Simulation summary

LC-ωPBE-D3(BJ)/SMD//B3LYP-D4 gives Si-O bond breaking by HF + H3O⁺ (aqueous, SiO_xN_y cluster model Si(OSiH3)2(NH2)-OSiH3) (associative route in 1 M pre-associated etchant with 3 extra explicit solvent waters) (remark: this method missed its lab check; in ωB97M-V/SMD it lies below a neighboring minimum, so is no barrier from that side) a G_rel of the 3rd TS (H transfer, T = 25 °C, zero at separated reactants) of -22.7 kJ/mol.
LAK + Boltzmann transport predicts that Si-terminated fluorite CoSi2(111) under a thin melt-quenched Si3N4 layer (coverage 48 atoms/nm², average of 2 configurations, as-cut spacing of 0.77 Å between the top substrate layer and the next (Co) layer, 147 Å² surface cell) (remark: the same calculation in r2SCAN missed its lab check on pure metals; a learned potential made the layer) has a diffuse scattering fraction 1 - p (0 for specular scattering) of 0.800 and a surface-scattering contribution to the resistivity–thickness product per surface, thick-film limit of 15.24 μΩ cm nm.
r²SCAN+rVV10 gives one H2O molecule in Si4O5N2 (amorphous) (bottleneck geometry for a single cell: centre to nearest atom of the empty glass 1.91 Å, ring composition 6 Si, 1 N and 5 O, shortest guest–glass separation H···O 1.88 Å) (remark: not checked against measurements; a learned potential made the glass; for the intact gas, which may also react with the glass) an E_a for permeation (highest transition state on the easiest route through the glass vs. the free gas) of 0.66 eV, an E_a for diffusion (highest transition state on the easiest route through the glass vs. the most stable site) of 1.30 eV and a zero-point energy correction to the permeation barrier of 0.13 eV.
PBEsol ΔSCF on r²SCAN+rVV10 geometries gives a surface Ru atom (bonded to 9 Ru, and to C and Ru of the adsorbate; 0.1 Å above the adsorbate-free surface's top heavy atom; one of 2 alike) beside intact adsorbed (2,4-dimethylpentadienyl)(ethylcyclopentadienyl)ruthenium on bare Ru(0001) (coverage 0.99 per nm²) (remark: its lab check passed, but had no case like this; partly dissociated, with a bond stretched by over 18%) an E_B(Ru 3d5/2) (E_F = 0, calibrated to one experimental line) of 279.81 eV and a Ru 3d5/2 core-level shift with respect to the substrate line of -0.18 eV.
r²SCAN+rVV10 gives an O atom (in C4H10AlO4; bonded to C and Al; accepting an H bond from O) of the adsorbed product of the step O-AlMe(OiPr)* + O3 → O-AlMe(OCMe2-OOOH)* (earlier: AlMe2(OiPr) monomer binds at O-H and loses Me as CH4) on SiO2(101) (α-cristobalite, single SiOH: 4.9 nm⁻²) (surface coverage 0.61 nm⁻²) (remark: the product may have lower forms) an interatomic distance between bonded O and C atoms of 1.40 angstrom, an interatomic distance between bonded O and Al atoms of 1.76 angstrom, a H-bond distance as acceptor, measured to the H on the donor O of 1.64 angstrom and a height relative to the topmost heavy atom of the surface before adsorption of 1.2 angstrom.
PBEsol on HSE06 geometries predicts that a nearest-neighbor Si_In–N_O pair in bixbyite indium oxide (space group Ia-3, no. 206) (charge +3, spin 1/2, on the In site with 6 O at a mean 2.19 Å, about C1 symmetry, nucleus: In with 5 O at 2.12 to 2.15 Å, 3.0 Å from the atom with the most spin) has an e²Qq/h of ¹¹⁵In of 231 MHz and a N↑ − N↓ in the atom's Voronoi cell of 0.002 electrons.
PBEsol predicts that rock salt Ga0.75Sc0.25N with Lu on 4.17% of the cation sites (stress-free, one quasi-random Ga34Sc12Lu2N48 cell) (remark: not checked against measurements) has a unit-cell edge length a of 4.317 angstrom.
r²SCAN+rVV10 predicts that MoCl5 adsorbed on a full inhibitor layer of 1,2-ethanedithiol (bound by ethanedithiol → C2H4* + 2 S* + H2; 2.0 per nm²), less one molecule per cell, on clean (110) facet of W (lateral cell area: 1.48 nm²) (remark: not checked against measurements; the inhibitors move aside, over an unknown barrier) has a molecular adsorption energy, E(surface + molecule) − E(surface) − E(molecule) of -5.51 eV.
LAK on r²SCAN geometries predicts that an In atom (bonded to 5 O; 3.13 Å from the defect) at interstitial H (charge -1; as a hydroxyl; nearest metals Ga at 2.3 Å, In at 2.6 Å, Zn at 3.0 Å, Ga at 3.1 Å and In at 3.1 Å) in amorphous InGaZnO4 of low density (4.75 g/cm³) (remark: such values missed their lab check, which had only other elements; a learned potential made the glass; metals trap two of the electrons, and in HSE06 such forms are almost never as stable as charge +1) has a ¹¹⁵In NQCC (C_Q) of 203 MHz.
HSE06 predicts that Co_i in bromellite (beryllium oxide) (μ_i = μ_i(pure element) for every species) (remark: a lower state may be missing; a hybrid suits this metal reservoir poorly; not checked against measurements) has a formation energy with the Fermi level at midgap of 7.29 eV, a favored charge state for the Fermi level at the gap center of 1 e, an energy of formation for net charge +3 with the electron chemical potential at the VBM of -2.04 eV, an energy of formation for net charge +1 with the electron chemical potential at the VBM of 2.51 eV, an energy of formation for net charge 0 with the electron chemical potential at the VBM of 9.18 eV and an energy of formation for net charge -1 with the electron chemical potential at the VBM of 16.41 eV.
r²SCAN+rVV10 gives the RP-type layered perovskite Ca2TiO4 (unstressed) (remark: not checked against measurements) an energy relative to 1 perovskite CaTiO3 + 1 rock-salt CaO of 165.8 meV per formula unit.
r²SCAN+rVV10 gives one Cd adatom on unsupported graphene with a double vacancy whose 4 dangling bonds are each capped by one H (adsorption geometry, 74-atom sheet under periodic boundary conditions) a work function on the side with the atom of 4.34 eV.
ωB97M-V//r²SCAN+rVV10 predicts that the reaction ZrCl2* + 2 F* → Zr vacancy + ZrF2Cl2(g) at a top Zr atom (originally bonded to already come out onto the surface, 6.4 Å from its site, and has 6 F) on fluorinated (-111) surface of monoclinic ZrO2 with 18.0 F atoms per nm² (rebuilt surface structure, A_cell = 1.33 nm²) (remark: not checked against measurements; the surface has many rebuilt forms, and lower ones may exist; the surface is metastable, as it has a lower form) has an energy to desorb the etch product of 2.48 eV.
rev-vdW-DF2//r²SCAN+rVV10 predicts that the reaction GaCH3(g) + H* → GaH(CH3)* (insertion in a surface bond) at a surface Si atom on H-terminated Si(110) (periodic cell with a 1.25 nm² cross section) (remark: not checked against measurements) has an energy change on reactant adsorption (adsorbed minus separated) of -0.32 eV and a ΔE from reactants at infinite separation to product of -1.09 eV.
HSE06 on r²SCAN geometries gives an O atom (bonded to 1 Ga and 2 Zn; 2.89 Å from the defect) at interstitial H (charge +1; as a hydroxyl; nearest metals Ga at 2.4 Å, Zn at 2.5 Å, Ga at 3.2 Å, In at 3.3 Å and In at 3.6 Å) in amorphous In-Ga-Zn-O (In:Ga:Zn = 1:1:2) (remark: such values missed their lab check; a learned potential made the glass) a ¹⁷O quadrupolar coupling constant C_Q of 4.94 MHz.
r²SCAN+rVV10 predicts that the reaction OH* + CF3C2H4SH → C3H4F3S* + H2O on amorphous Al2O3 with 7.2 OH per nm² (1.11 nm² cell) (remark: this method missed its lab check on barriers; a lower path may exist; one patch of a glass that a learned potential made; the slab has a lower form) has a reaction barrier from the adsorbed state of 0.87 eV and a saddle-point energy relative to the isolated reactants of -0.12 eV.
LAK ΔSCF on r²SCAN geometries predicts that a Zn atom (neighbours O at 1.92, 1.97, 1.99 and 2.02 Å; nearest metal Zn at 2.71 Å; 2.52 Å from the defect) at interstitial H (charge +1; as a hydroxyl; nearest metals Zn at 2.4 Å, Zn at 2.4 Å, Zn at 2.4 Å, Zn at 2.5 Å and Zn at 2.5 Å) in amorphous In-Zn oxide (In:Zn = 1:5) (remark: not checked against measurements; a learned potential made the glass; without the cell's charged background, about 0.2 eV higher per unit of positive charge) has a Zn 2p chemical shift in binding energy, referenced to the average of all Zn sites in the defect-free film of 0.02 eV.
PBE0-D3(BJ) on r²SCAN+rVV10 geometries gives one He atom in borophosphosilicate glass with three B and two P to 14 Si (modelled as Si28B6P4O75) (at one cell's lowest site, centred 2.92 Å from the nearest atom of the undisturbed glass, closest contact He to O 2.94 Å) (remark: not checked against measurements; the glass is a bond-switching model) an E_sol (vs. free gas, < 0 if bound) of -0.05 eV.
rev-vdW-DF2 gives adsorbed SiBr2I on Si-terminated NbSi2(10-12) a shortest Si–Nb bond length between adsorbate and surface of 2.57 angstrom, a shortest I–Si bond length between adsorbate and surface of 3.04 angstrom, a shortest I–Nb bond length between adsorbate and surface of 3.10 angstrom, a length of the longest Br-Si bond within the adsorbed species of 2.29 angstrom and a d(Si–I) in the adsorbate of 2.73 angstrom.
PBEsol ΔSCF on r²SCAN+rVV10 geometries gives a surface O atom (bonded to 3 Ti; 3.4 Å below the surface's top heavy atom; one of 6 alike) of fluorinated anatase TiO2(001), with 4.7 terminal F per nm² (remark: its lab check passed, but had no case like this; the real surface's full reconstruction is left out) an O 1s core ionization energy (vacuum-level reference, calibrated using one measured peak) of 536.57 eV.
r²SCAN + T-matrix predicts that Mn_Al in wurtzite aluminum nitride (space group P63mc, no. 186) (net charge: -1, number of unpaired electrons: 5) (remark: not checked against measurements; the defect's scattering is probably a little low; a weak resonance can come from the cell's size; leaves out scattering by the defect's spin or reorientation) has a resonance frequency for phonon scattering of 5.0 THz.
CCSD(T)//ωB97X-D3(BJ) predicts that the gas-phase dissociative ionization e⁻ + GeHF2Cl → GeF2Cl⁺ + H + 2 e⁻ (remark: not checked against measurements) has a thermochemical threshold E_th(0 K) of 12.94 eV.
PBE0-D3(BJ)//ωB97X-D3(BJ) gives the bimolecular gas-phase addition step SiH4 + MoOF4 → MoH(SiH3O)F4 (remark: not checked against measurements) an enthalpy of reaction at 298 K of 44.3 kJ/mol.
rev-vdW-DF2 gives L12 Al3Sc (space group Pm-3m) a heat of formation of -0.48 eV atom⁻¹. Experiment gives it a formation enthalpy of -174 kJ/mol, or -0.451 eV/atom (L12 ordered cubic, 300 K).